DFT results

According to r2SCAN+U+rVV10, triclinic Mn7Sb10O18Cl8 [P-1] has a shear modulus G of 14 GPa and a tensile modulus of 37 GPa.
At the r2SCAN+rVV10 level, tetragonal CdIn2GeAs4 [I-42m] shows an elongation of the equilibrium morphology of 1, a flatness of the Wulff construction of 1, an area fraction of the dominant facet family in the Wulff shape of 52 %, a weighted surface energy of the Wulff shape of 0.722 J/m², an E_form (5 nm NP) of -0.088 eV per atom and a sphericity (Wulff construction) of 0.94.
According to r²SCAN, Zr2ZnGa3 [Cm] has a K0 of 119 GPa.
At the r²SCAN level, orthorhombic La2Ni2Rh [Immm] shows a total magnetic moment per atom of 0.0 μ_B/atom.
Experimentally, SmPO4 (monazite, P21/c) has a formation enthalpy of -1966 kJ/mol (powder, 298.15 K, high temperature drop solution calorimetry). At the r2SCAN+rVV10 level, hexagonal samarium(III) phosphate shows a formation enthalpy of -3.3 eV per atom.
According to the study of doping limits (r2SCAN, against HSE06's band edges), tetragonal SrZnAsF [P4/nmm] has an n-type doping limit below the conduction band minimum of 0.26 eV, a p-type dopability limit above the valence band edge of -0.77 eV and a doping limit (lesser of n-type and p-type) of -0.77 eV.
At the r2SCAN+rVV10 level, BaSn3O4 [P21/c] shows a V/N of 21 Å^3/atom.
According to r²SCAN, the (1 1 1) surface of chalcopyrite BeGeAs2 (remark: may be polar) has a surface energy γ of 1.0 J/m².
At the r²SCAN level, the (0 0 1) surface of tetragonal Ag3SbS4 [I-42m] (remark: may be polar) shows a surface energy γ of 0.6 J/m².
At the the study of doping limits (r2SCAN, against HSE06's band edges) level, tetragonal Li2BaSiSe4 [I-42m] shows an n-type doping limit below the conduction band minimum of 0.786 eV and a p-type dopability limit above the valence band edge of -0.18 eV.
According to r²SCAN, BaAg2In2 [Pnma] has a formation enthalpy of -0.4 eV per atom.
At the r2SCAN+U+rVV10 level, cubic SrLaFeTiO6 [F-43m] shows a calculated density of 5.92 g/cc and an E_compound − E_competing phases of 42 meV atom⁻¹.
At the r²SCAN level, tetragonal copper cadmium germanium selenide shows a clamped-ion permittivity ε∞ computed with the r2SCAN functional of 12.79.
According to r²SCAN, the (1 1 2) surface of tetragonal La2Bi [I4/mmm] has a surface energy γ of 0.7 J/m².
According to r2SCAN+rVV10, orthorhombic TaPtTe5 [Cmcm] has an interlayer sliding barrier of 2.97 meV Å⁻² and a barrier height for layer gliding (at the higher-barrier gap where there are two) of 2.97 meV Å⁻².
At the r²SCAN level, trigonal barium copper tin sulfide (BaCu2SnS4) [P3121] shows a vertical energy gap from the conduction band edge to the next band up of 0.94 eV, a minimum splitting between the top two valence bands near the VBM of 0.00 eV, a hole effective mass in the lightest direction of 0.90 mₑ, an effective hole mass mh* along the direction of largest mass of 3.40 mₑ, a depth of the highest opposite-spin valence state below the valence band maximum of 0.00 eV and a vertical energy spacing from the valence band edge to the next band below of 0.04 eV.
At the r²SCAN level, grattarolaite (Fe3O3(PO4)) shows a total magnetic moment per atom of 0.0 μ_B/atom.
At the r²SCAN level, a neutral Ga vacancy in InGa5N6 [P3m1] (Ga-rich) shows an energy of formation of 6.5 eV.
According to r²SCAN, tetragonal LaAg2Bi2 [P4/nmm] has a V/N of 28 Å^3/atom.
Experimentally, SnSO4 (Pnma) has a density of 4.15 g/cm³. According to r2SCAN+rVV10, SnSO4 [P-1] has a calculated density of 4.24 g/cc, an E_compound − E_competing phases of 72 meV atom⁻¹ and a cohesive energy per atom of 4.49 eV per atom.
At the r²SCAN level, Fe3SnGe [R-3m] shows an average formation energy E_f for a vacancy set of 1.39 eV.
At the r²SCAN level, cubic V7Pt [Im-3m] shows a calculated density of 8.59 g/cc, an E_compound − E_competing phases of 38 meV atom⁻¹, a cohesive energy per atom of 5.04 eV per atom and a DOS at EF of 0.78 per eV per atom.
At the r²SCAN level, the (1-11) surface of NaNd3MnTi3O12 [P1] shows a surface energy γ of 1.4 J/m².
According to r²SCAN, monoclinic Hf4Co2In3Ga2 [C2/m] has a formation enthalpy of -0.3 eV per atom.
According to band alignment in G0W0 (on r2SCAN's bands), the (0 0 1) surface of tetragonal K2HgO2 [I4/mmm] has a quasiparticle ionisation energy (IE) from G_0W_0 of 4.57 eV and an EA (G0W0) of 0.31 eV.
At the r²SCAN level, Mg6VO8 [Fm-3m] shows a K0 of 150 GPa.
At the r²SCAN level, hexagonal Ti5ZnGa3 [P63/mcm] shows an elongation of the equilibrium morphology of 1, a flatness of the Wulff construction of 1.06, an area fraction of the dominant facet family in the Wulff shape of 41.4 %, a weighted surface energy of the Wulff shape of 1.85 J/m², an E_form (5 nm NP) of -0.232 eV per atom and a sphericity (Wulff construction) of 0.96.
According to r²SCAN, the (1 2 1) surface of tetragonal Cu4Si [I4/m] (remark: on (121), next to Cu) has a kinetic barrier to dissociation of surface-bound NH3 with the r2SCAN meta-GGA of 1.64 eV, a ΔE‡_diss from NH3(g) (r²SCAN) of 0.97 eV, a DFT-r2SCAN energy of side-by-side NH3 dissociation products of -0.07 eV and an ETS(NH3 dissociation, r²SCAN) of 0.974 eV.
According to band alignment (HSE06, as a correction to r2SCAN+rVV10), the (010) surface of NaInW2O8 [P2/c] has a HSE06 limiting barrier height for carriers from CdTe of 0.84 eV, a hole barrier height Φh from CdTe (HSE06, most stable facet) of 2.36 eV and a HSE06 CBO vs. CdTe at the lowest-energy facet of 0.84 eV.
According to r²SCAN, trigonal ordered Mg0.75Zn0.25S [P3m1] has a K0 of 63 GPa.
According to r²SCAN, Mg3Nb4O12F2 [R-3m] has a calculated density of 4.20 g/cc, an E_compound − E_competing phases of 223 meV atom⁻¹ and a cohesive energy per atom of 6.07 eV per atom.
At the r²SCAN level, a H interstitial (H_i) in orthorhombic Ho2Pd3Al9 [Cmcm] (remark: 4f moments left out) shows a binding energy of a single interstitial H atom of -0.42 eV, a change in cell volume induced by one extra hydrogen atom of 2.3 Å^3 and a net cell magnetic moment change ΔM for one added H atom of 0.00 μB.